Computed values

- Ga₂Al₂NP₃ (Cm), biaxially strained by -1% in the (100) plane: PET-OMat-S (machine-learned potential) average volume per atom 17.6 Å³/atom
- SrHfSe₃ (I4/mcm): MACE-MPA-0 (machine-learned potential) average volume per atom 27.2 Å³/atom
- CsLaOTe (R3m): DFT-r2SCAN average volume per atom 30.3 Å³/atom
- NiTaF₆ (Fm3̄m): DFT-PBEsol (remark: doubtful) average volume per atom 16.4 Å³/atom
- Ca₂TaO₃ (C2/m): DFT-r2SCAN (remark: doubtful: the cells may be in different spin or electronic states, so their differences needn't come from the stated change) average volume per atom 12.3 Å³/atom
- C₁₅H₂₆O₃S (P1), at 0.5 GPa: MACE-MPA-0+D3(BJ) (machine-learned potential) average volume per atom 9.0 Å³/atom; vs measured: C15H26O3S (P1) at ambient pressure: volume 8.56 Å³/atom (293 K, diffraction)
- Ta₅Mn₃ (P4/mmm), +1.5% strain applied along the [001] axis: MACE-MPA-0 (machine-learned potential) average volume per atom 15.4 Å³/atom
- NaLuRhSb (P4̄3m): PET-MAD-S 1.6 (machine-learned potential) average volume per atom 20.8 Å³/atom
- Nb3W6Ta2Mo (Immm), at 1.5 GPa: HISS average volume per atom 16.3 Å³/atom
- HfTi₂Pt₄Sb₄ (Aem2): DFT-HSE06 average volume per atom 21.5 Å³/atom
- LaLuAl₂O₆ (P4/mmm): SevenNet-0 (machine-learned potential) average volume per atom 10.5 Å³/atom
- MnNi₂ (P2₁/m), -3% strain applied along the [100] axis: SevenNet-0 (machine-learned potential) average volume per atom 11.2 Å³/atom
- Ta₅Nb₂ (I4/mmm), biaxially strained by -4.5% in the (001) plane: DFT-r2SCAN average volume per atom 17.4 Å³/atom
- CsRbAg₆Te₄ (C2/m), +1.6% strain applied along the [001] axis: DFT-r2SCAN average volume per atom 38.0 Å³/atom
- Pb₅CdSe₃Te₃ (P3m1): GFN1-xTB (tight binding) average volume per atom 27.8 Å³/atom
- Cs3ScBr6 (Fm-3m): MACE-MPA-0+D3(BJ) (machine-learned potential) average volume per atom 43.0 Å³/atom
- HfZrTi₂Nb₄Ge₄ (Amm2), at 8 GPa: DFT-PBEsol average volume per atom 16.5 Å³/atom
- SrCaFeGeO6 (I-4m2): DFT-r2SCAN average volume per atom 11.0 Å³/atom
- BaCa₂Cd (Cmcm): DFT-PBEsol average volume per atom 38.9 Å³/atom
- Kr (R3̄m), at 8 GPa: rev-vdW-DF2 average volume per atom 28.4 Å³/atom
- Hf₃In (P6₃/mmc): DFT-r2SCAN average volume per atom 21.6 Å³/atom
- R-Nb₂O₅: AM05 average volume per atom 13.9 Å³/atom; vs measured: volume 14.64 Å³/atom (diffraction)
- HfZrTaTe6 (Cm): rVV10 average volume per atom 30.1 Å³/atom
- Fe₆Co₂MnNi (P4mm), P4mm site ordering, fraction of unlike pairs = 14%: MEAM (force field) average volume per atom 11.7 Å³/atom
- CS₂ (P6₃/mmc), at 1.5 GPa: r2SCAN+D3(BJ) average volume per atom 13.3 Å³/atom
- CO₂ (R3̄m): HSE06+D3 (remark: doubtful: two programs disagree under rVV10) average volume per atom 15.4 Å³/atom; vs measured: CO2 (Pa-3): volume 14.82 Å³/atom (150 K, diffraction)
- HfZn₃Ga₃ (R3̄m), biaxially strained by -1.5% in the (0001) plane: DFT-HSE06 average volume per atom 17.8 Å³/atom
- Sr₂AgBi (P4/mmm), P4/mmm site ordering, fraction of unlike pairs = 67%: DFT-r2SCAN average volume per atom 32.5 Å³/atom
- ordered Zr₀.₂₅Ti₀.₇₅O₂ (Pm), +2.4% strain applied along the [010] axis: SG4 average volume per atom 12.3 Å³/atom
- ordered SrMg₀.₂₅Zn₀.₇₅ (I4₁/amd): DFT-r2SCAN average volume per atom 30.9 Å³/atom
- Fe5Si7 (I4mm): DFT-r2SCAN (remark: doubtful) average volume per atom 12.6 Å³/atom
- HfSiO₄ (I4₁/amd), +0.5% strain applied along the [001] axis: GAM average volume per atom 10.9 Å³/atom; vs measured: unstrained HfSiO4 (I41/amd): volume 10.73 Å³/atom (diffraction)